## scandium yttrium aluminum oxide ScY2AlO6 in R3, #146
MACE-MPA-0 (machine-learned potential) results
remark: without LO-TO splitting
top zone-centre optical mode: 621 cm⁻¹

## InBiPBr, two-dimensional crystal, in-plane strain: +1%, biaxial
MACE-MPA-0 (machine-learned potential) results
min. optical phonon freq. at Γ (imag. as negative): 47.58 cm⁻¹

## TaPt3 in Pm-3m
MACE-MPA-0 (machine-learned potential) results
volume: 16 Å^3/atom
measured: TaPt3 (Pmmn): volume 15.39 Å³/atom (diffraction)

## tungsten molybdenum telluride WMo3Te8 in Pmm2, #25
r2SCAN results
remark: doubtful
average electron effective mass: 0.53 m_0

## Pb3C2Ge in Imm2
MACE-MPA-0 (machine-learned potential) results
ΔHf: 1.1 eV per atom

## GeHf2N4 in P21/m, #11
mBJ results
remark: doubtful
average electron effective mass: 0.53 m_0

## Mn-Fe-Ni compound MnFeNi6 in P4/mmm, #123, -3% equibiaxial strain in (001)
PBE results
net spin moment: 1.2 Bohr magnetons per atom

## Al-Au compound Al2Au in I4/mcm, #140
PBEsol results
theoretical electronic band gap: 0.0 eV
measured: Al2Au (Fm-3m): band gap 0 eV (a metal, no gap)

## GeSc2Se2Te2 in Imm2, #44, -3.6% [001] uniaxial strain
PET-OMAD-S (machine-learned potential) results
strain energy: 15.10 meV per atom
tension-positive uniaxial stress: -5.575 GPa

## bismuth phosphide BiP in F-43m, #216
PBEsol results
density: 6.050 g/cm^3
⟨dNN⟩: 2.776 angstrom
lattice parameter along the a axis: 6.411 angstrom
d_min(Bi–any atom): 2.776 angstrom

## cubic Ag2O in Pn-3m, #224
MACE-MPA-0 (machine-learned potential) results
min. optical phonon freq. at Γ (imag. as negative): 29.05 cm⁻¹

## B2 TiFe
PBEsol results
lattice parameter along the a axis: 2.912 angstrom
density: 6.972 g/cm^3
⟨dNN⟩: 2.522 angstrom
measured: a = 2.976 Å (superlattice lines not definitely detectable, X-ray diffraction), density 6.5 g/cm³ (CsCl type)

## tungsten palladium silicide WPdSi in I4mm, #107, keeping the WGeSi lattice
revPBE results
density of states N(E) averaged over approximately EF ± 0.2 eV: 0.874 states/eV per atom
mean Fermi speed: 4.165 10⁵ m/s

## ZrTaCN in P3m1, #156, -1.5% biaxial strain in (0001), no Poisson relaxation
PBE results
theoretical electronic band gap: 0.0 eV

## Mo2S3Te in Imm2, #44, under an applied pressure of 6 GPa
PBE+D3(BJ) results
remark: doubtful: the gap is so narrow that the bands may be inverted
directionally averaged hole effective mass (harmonic mean): 2.654 m_0

## CSi3 in R-3m, #166
PET-OMAD-S (machine-learned potential) results
volume: 15 Å^3/atom

## Sn5Ge3O8 in Cm
rVV10 results
theoretical direct gap Eg,dir: 1.542 eV

## cubic BaZrO3 in Pm-3m, #221, under an applied pressure of 4 GPa
PBE results
remark: without LO-TO splitting
top zone-centre optical mode: 481 cm⁻¹
measured: BaZrO3 (cubic perovskite, Pm-3m) at ambient pressure: highest zone-centre phonon 516 cm⁻¹ (single crystal, infrared reflectivity with Kramers-Kronig analysis)

## Sr-Mn-Pb-Bi compound SrMnPbBi in I4/mmm, #139
PW91 results
remark: not the ground state
net spin moment: 1.0 Bohr magnetons per atom

## Ba2AlPSe6 in P4/mmm, #123
PET-OMat-S (machine-learned potential) results
remark: without LO-TO splitting
top zone-centre optical mode: 234 cm⁻¹

## cubic perovskite PbSnO3 in Pm-3m, +2% uniaxial strain along [001]
LDA (VWN) results
remark: doubtful
directionally averaged hole effective mass (harmonic mean): 1.434 m_0

## cubic PbHfO3 in Pm-3m
RPBE results
theoretical electronic band gap: 2.6 eV
measured: PbHfO3 (perovskite, Pbam): band gap 3.4 eV (optical measurement)

## KO3Br in R3m
GW (G0W0 from PBE) results
theoretical direct gap Eg,dir: 6.699 eV

## tungsten ruthenium oxide WRuO4 in Cmmm, #65, +1% equibiaxial strain in (010)
PET-MAD-S 1.6 (machine-learned potential) results
volume: 11 Å^3/atom

## barium strontium titanium oxide BaSrTi2O6 in I4mm, #107, -1% [100] uniaxial strain
PBE results
theoretical direct gap Eg,dir: 1.843 eV
measured: BaSrTi2O6 (alloy, Pm-3m): smallest direct gap 3.96 eV (film, optical transmittance)

## InAuSe in P4/mmm
r2SCAN results
theoretical electronic band gap: 0.0 eV

## SnWS4 in P-6m2
PBE+rVV10L results
remark: doubtful: it includes the strain energy of another functional's geometry
ΔHf: -0.4 eV per atom

## Co-Pt-Cu compound CoPtCu2 in P2/m, #10
EAM (force field) results
remark: without LO-TO splitting
top zone-centre optical mode: 282 cm⁻¹

## BC8 Sn, -2% [001] uniaxial strain
rev-vdW-DF2 results
density of states N(E) averaged over approximately EF ± 0.2 eV: 0.310 states/eV per atom
strain energy: 1.824 meV per atom
tension-positive uniaxial stress: -0.849 GPa

## NaSb2NbO6 in P4mm, #99
HSE06@PBE results
theoretical electronic band gap: 1.6 eV

## ε-TaN in P-62m, #189
PBEsol results
density of states N(E) averaged over approximately EF ± 0.2 eV: 0.097 states/eV per atom

## MoSSe, two-dimensional crystal, -1.5% in-plane uniaxial strain perpendicular to the shortest lattice vector
PBEsol results
theoretical electronic band gap: 1.7 eV